B3InN4 (Imm2, No. 44) (at 3 GPa) was studied in rVV10, where its unit cell dimension a equals 2.678 Å, its b equals 11.89 Å, its cell parameter along the c axis equals 5.722 Å, its density equals 3.705 g/cm^3, its average nearest-neighbor distance equals 1.465 Å and its mean bond length between the In site and its 3 nearest neighbours equals 2.049 Å.
A two-dimensional (2D) nanosheet of ordered GeS0.5Se0.5 was studied in PBEsol, where its E_vac − E_CBM equals 3.27 eV.
MgPb2SSe2 (Immm, No. 71) (+1% biaxial strain in the (010) plane) was studied in MACE-MPA-0 (machine-learned potential), where its atomic volume equals 26.8 A^3/atom.
Within HSE06@PBE, Li7O6Ta (R3, No. 146) (+4.5% uniaxial strain along [0001], other dimensions held) is found to have a calculated band-gap energy of 6.44 eV.
N2RuTa (P-6, No. 174) (at 3 GPa) was studied in PBE, where its volume change equals -1.000 %.
PbGe3 (C2/m) was studied in LDA, where its formation energy equals 0.19 eV/atom.
LaAl6 (Pm-3m) was studied in PBEsol, where its formation energy equals 0.61 eV/atom.
Experimentally, In0.5Al0.5P (alloy, F-43m) has a smallest direct gap of 2.61 eV (film, 6e+17 carriers per cm³, p-type cladding layer in laser structure, photoreflectance). ordered In0.5Al0.5P (P-4m2, No. 115) (+2% biaxial strain in the (001) plane, other dimensions held) was studied in GW (G₀W₀@PBE), where its calculated min. direct gap equals 1.993 eV.
Within r2SCAN+D3(BJ), MoSiSn (P3212, No. 153) (-3% biaxial strain in the (0001) plane) is found to have a calculated min. direct gap of 0.577 eV.
Al4Ni15Ti (P4/mmm, No. 123) (-0.75% biaxial strain in the (110) plane) was studied in PET-OMat-S (machine-learned potential), where its atomic volume equals 11.2 A^3/atom.
Within revPBE, ordered SnS0.5Se0.5 (P4/mmm, No. 123) is found to have an energy relative to the R-3m ordering of 8.899 meV per atom.
AuNiSn8 (C222, No. 21) was studied in PET-OMat-S (machine-learned potential), where its formation energy equals -0.10 eV/atom.
Within PET-OMAD-S (machine-learned potential), C3NbW2 (Immm, No. 71) is found to have an atomic volume of 10.5 A^3/atom.
Within PBE, BaO6SrTi2 (P4/mmm, No. 123) (-0.75% uniaxial strain along [001]) (remark: without LO-TO splitting) is found to have a maximum zone-center phonon frequency (no LO-TO splitting) of 705 cm^-1.
Mn6O (P-31m) (+1.5% uniaxial strain along [0001], other dimensions held) was studied in PBEsol, where its calculated band-gap energy equals 0.00 eV.
Within PBE+D4, BaHg (Pm-3m) (+2% biaxial strain in the (001) plane) is found to have an atomic volume of 36.5 A^3/atom.
Within r2SCAN, RhRu11 (Amm2, No. 38) (-1.2% biaxial strain in the (010) plane) is found to have a calculated band-gap energy of 0.00 eV.
Within r2SCAN, CoLiOSe (R3m, No. 160) (at 1.5 GPa) is found to have a hole effective mass (harmonic mean over directions) of 3.364 m_0.
Cl3Cs2I3Pt (R3m, No. 160) was studied in PBEsol, where its atomic volume equals 35.7 A^3/atom.
Within revPBE, δ′-NNb (P63/mmc, No. 194) (remark: doubtful: it includes the strain energy of another functional's geometry) is found to have an energy relative to the rock-salt phase of -152.4 meV per atom.
N2OZr2 (P1, No. 1) (-3% uniaxial strain along [001]) was studied in PBE, where its unit cell dimension a equals 5.519 Å, its b equals 5.564 Å, its cell parameter along the c axis equals 9.953 Å, its density equals 5.875 g/cm^3, its average nearest-neighbor distance equals 2.090 Å and its smallest first-neighbour distance of zirconium equals 2.050 Å.
A two-dimensional (2D) nanosheet of Cl3Ga was studied in HSEsol, where its calculated min. direct gap equals 5.498 eV.
Bi4O12Ti3 (C2/m, No. 12) (+0.8% biaxial strain in the (001) plane) was studied in LDA, where its electron band mass equals 0.44 m_0.
As measured, SrTiO3 (Pm-3m) at ambient pressure has a = 3.905 Å. As measured, SrTiO3 (perovskite, Pm-3m) at ambient pressure has a density of 5.12 g/cm³ (from unit-cell volume). cubic SrTiO3 (Pm-3m) (at 4 GPa) was studied in PBEsol, where its unit cell dimension a equals 3.869 Å, its density equals 5.260 g/cm^3, its average nearest-neighbor distance equals 2.095 Å, its smallest first-neighbour distance of titanium equals 1.935 Å, its maximum distance from Ti to its first-shell neighbors equals 1.935 Å and its volume change equals -2.040 %.
In experiments on MoSe2 (2H, P63/mmc), the highest zone-centre phonon is 353 cm⁻¹ (few layers, film, 2 layers, 300 K, confocal Raman). 3R-MoSe2 (-1% biaxial strain in the (0001) plane) was studied in LDA (remark: without LO-TO splitting), where its maximum zone-center phonon frequency (no LO-TO splitting) equals 355 cm^-1.
Within PBE+D3(BJ), Cd6S3Se2Te (P4/mmm, No. 123) (remark: doubtful) is found to have a N(E) within ~0.4 eV of E_F of 0.154 states/eV per atom.
Within rev-vdW-DF2, BInN4Sc2 (P2/m, No. 10) is found to have a calculated band-gap energy of 0.31 eV.
LaMn3Si2 (P6/mmm, No. 191) (spins ferromagnetic) was studied in PBEsol, where its unit cell dimension a equals 5.329 Å, its cell parameter along the c axis equals 3.678 Å, its density equals 6.607 g/cm^3 and its average nearest-neighbor distance equals 2.511 Å.
Within GFN1-xTB (tight binding), Ge7Si3 (R3m) (-0.5% biaxial strain in the (11-20) plane) is found to have an energy relative to the unstrained structure of 0.527 meV per atom and an average in-plane stress (tensile positive) of -0.709 GPa.
ordered InP0.25As0.75 (Amm2, No. 38) was studied in PBE, where its formation energy equals -0.24 eV/atom.
CW3 (Pnma, No. 62) (-2.4% biaxial strain in the (010) plane) was studied in WC, where its calculated band-gap energy equals 0.00 eV.
NaW7 (P-4m2, No. 115) was studied in PET-OMAD-S (machine-learned potential), where its atomic volume equals 16.0 A^3/atom.